First-principles data

r2SCAN+D3(BJ)-ATM+SOC run on In6P3AsSb2 [#156], -1% [1-100] uniaxial strain finished: volume per atom = 28.7 Å^3/atom
PBEsol+SOC run on MnCo2Ni2 [C2/m] finished: density of states within about 0.4 eV of the Fermi energy = 1.555 states/eV per atom, largest single-site spin moment (m_max) = 2.221 Bohr magnetons, magnitude of the largest atomic orbital magnetic moment = 0.058 Bohr magnetons
vdW-DF2 run on TiNbRu3Ga [#38], ε = +3% along [001], all other strain components zero finished: computed band-gap energy = 0.00 eV
r2SCAN meta-GGA run on Fe2RuZn3 [#123] finished: magnetic moment = 1.01 μB per atom
SevenNet-0 (machine-learned potential) run on Sr4Br3Cl5 [Pm], +1.8% shear strain between [100] and [010] finished: E_strain = 0.271 meV/atom, shear stress τ = 0.144 GPa
vdW-DF-cx run on V2In [#139] finished: volume per atom = 15.8 Å^3/atom
HSE06+D3(BJ) run on NbTe2Br2 [#2], (001) biaxial strain, ε∥ = +4.5%, ε⊥ = 0 finished: computed min. direct gap = 1.245 eV
HISS+SOC run on TaN [#189], +0.8% equibiaxial strain in (0001) finished: volume per atom = 11.3 Å^3/atom [measured: unstrained TaN (P-62m): volume = 11.34 Å³/atom (diffraction)]
mBEEF run on stannite Cu2ZnGeS4 [I-42m], -1.5% biaxial strain in the (001) plane finished: computed band-gap energy = 0.97 eV [measured: unstrained Cu2ZnGeS4 (stannite, I-42m): band gap = 2.25 eV (300 K, direct)]
HSE12s run on Zr6NiGa2 [#189], under 6 GPa pressure finished: min. optical phonon freq. at Γ (imag. as negative) = 115.0 1/cm
HSE06 hybrid DFT run on NaYRuH6 [#216] finished: heat of formation = -0.63 eV atom⁻¹
SOGGA11 run on MgScPdSn [#216] finished: density of states within about 0.2 eV of the Fermi energy = 0.414 states/eV per atom, polarization-averaged intraband plasma energy = 4.673 eV, directionally averaged resistivity–mean free path product = 15.38 10⁻¹⁶ Ω m²
HSE06+D3(BJ) run on ZrCl3Br [#31], fixed SnCl3Br cell finished: computed min. direct gap = 5.135 eV
r2SCAN meta-GGA run on Ti5In [#189], +0.5% equibiaxial strain in (0001) finished: volume per atom = 18.0 Å^3/atom
rev-vdW-DF2 run on tellurobismuthite (Bi2Te3), ε = +3% along [11-20], all other strain components zero (remark: without LO-TO splitting) finished: highest Γ-point phonon frequency = 134 1/cm [measured: unstrained Bi2Te3 (R-3m): highest zone-centre phonon = 134 cm⁻¹ (single crystal, 298 K, A1g Raman mode, bulk, Raman spectroscopy)]
PET-OMat-S (machine-learned potential) run on Cu3AgBr4 [#215] finished: Hill-averaged shear modulus GH = 8.83 GPa, aggregate Young's modulus Y (VRH) = 24.69 GPa, maximum phonon frequency at Γ (simulation cell) = 150.6 1/cm, mixing enthalpy with respect to F-43m CuBr and F-43m AgBr = 9.873 meV/atom, ν_VRH = 0.397, polycrystalline P-wave velocity = 3.178 km/s
DFT (PBEsol) run on AgAlTe2 [#115] finished: heat of formation = -0.25 eV atom⁻¹
HISS run on CsLaIn2Br6 [#146] finished: min. optical phonon freq. at Γ (imag. as negative) = 30.20 1/cm
DFT (PBEsol) run on BaScSn [P4/nmm] finished: density of states within about 0.2 eV of the Fermi energy = 1.256 states/eV per atom, Hill-averaged shear modulus GH = 15.56 GPa, aggregate Young's modulus Y (VRH) = 40.75 GPa, c11 = 67.26 GPa, c12 = 12.60 GPa, c13 = 29.35 GPa
r2SCAN meta-GGA run on BaMg2Ge2 [I4/mmm] finished: heat of formation = -0.56 eV atom⁻¹
AM05 run on ScInN2 [P3m1], -1.5% uniaxial strain along [1-100] finished: volume per atom = 14.7 Å^3/atom
vdW-DF3-opt2 run on AgMg2GaS4 [I-42m] finished: CBM effective mass = 0.21 mₑ
r2SCAN meta-GGA run on Rb2P2SO5 [#44], fixed Cs2P2SO5 cell finished: min. optical phonon freq. at Γ (imag. as negative) = -70.42 1/cm, average high-frequency dielectric constant = 2.130, directionally averaged long-wavelength refractive index = 1.459
MACE-MPA-0 (machine-learned potential) run on BeCu2SnTe4 [I-4], -2.4% uniaxial strain along [100] finished: E_strain = 1.888 meV/atom, σ_uniaxial (tensile > 0) = -0.908 GPa